1. lithium niobate-type magnesium titanate, ε_[1-100] = +0.75%, uniaxial: rigid-ion Morse (force field) strain-induced change in total energy 0.482 meV per atom, uniaxial stress σ (positive in tension) 2.015 GPa
2. MgAlInSiO6 [R3]: hybrid DFT (HSE06) E_form -2.61 eV per atom
3. L10 AuCu [P4/mmm]: EAM (force field) (remark: doubtful: it relaxed to a cell whose proportions differ from the given one's by over 8%) cell volume per atom 14.1 Å³ per atom; vs experimental value: volume = 14.39 Å³/atom (diffraction)
4. MoAgCl6 [R-3, No. 148], ε_[1-100] = +1%, uniaxial: DFT (PBEsol) calculated electronic band gap 0.00 eV